We ran PBEsol on Zn5PbSe6 (P3m1) and found that its electron effective mass m* is 0.74 m₀. We ran PBEsol on chalcopyrite SnMgSb2 and found that its compression modulus is 39 GPa. When PbV4C2As (P-6m2) is calculated with PET-OMat-S (machine-learned potential) (remark: without LO-TO splitting), the highest-frequency Γ mode without LO–TO splitting is 629 cm^-1. When HfZrB2 (P4/mmm) is calculated with PBEsol, the near-Fermi-level density of states (DOS, window half-width ≈ 0.2 eV) is 0.563 states/eV per atom, the mean carrier speed at the Fermi energy is 6.580 10⁵ m/s, the Voigt–Reuss–Hill shear modulus is 86.98 GPa, the E_Hill is 224.1 GPa, the C11 is 290.7 GPa and the C12 is 177.0 GPa. When AuIn2 (Pnma) is calculated with PET-OMat-S (machine-learned potential), the mean atomic volume is 23.6 Å³ per atom. In the lab, AuIn2 (Fm-3m) shows a volume of 22.91 Å³/atom (diffraction). We ran HSE06 on AgCuAl2S4 (I-42m) (at 20 GPa) and found that its theoretical minimum vertical band gap is 3.401 eV and its harmonic average of the effective mass of holes over crystal directions is 0.567 m₀. We ran r2SCAN on Cd3Hg2STe4 (R3m) and found that its E_f is -0.42 eV/atom. We ran B1WC on ZnSiP2 (Aem2) and found that its theoretical bandgap energy is 0.96 eV. In the lab, ZnSiP2 (I-42d) shows a band gap of 2.13 eV (77 K, pseudodirect or indirect, weak, E perpendicular to c, possibly defect-related, absorption). We ran LAK on ordered Ga0.125Al0.875P0.25As0.75 (Pm) (remark: doubtful) and found that its electron effective mass m* is 0.36 m₀. When Se (R-3) (at a pressure of 1.5 GPa) is calculated with HSE06+D3, the lattice constant a is 11.07 Å, the unit-cell edge length c is 4.395 Å, the ρ is 5.061 g/cc and the average nearest-neighbour interatomic distance is 2.347 Å. As measured, Se (rhombohedral Se6 (cyclohexaselenium), R-3) at ambient pressure has a = 11.362, c = 4.429 Å (293 K, X-ray diffraction). As measured, Se (rhombohedral Se6, R-3) at ambient pressure has a density of 4.71 g/cm³. We ran N12 on FeRhZr4 (I422) and found that its near-Fermi-level density of states (DOS, window half-width ≈ 0.2 eV) is 1.233 states/eV per atom. We ran PET-MAD-S 1.6 (machine-learned potential) on Pd7Ta (Fm-3m) (remark: without LO-TO splitting) and found that its highest-frequency Γ mode without LO–TO splitting is 220 cm^-1.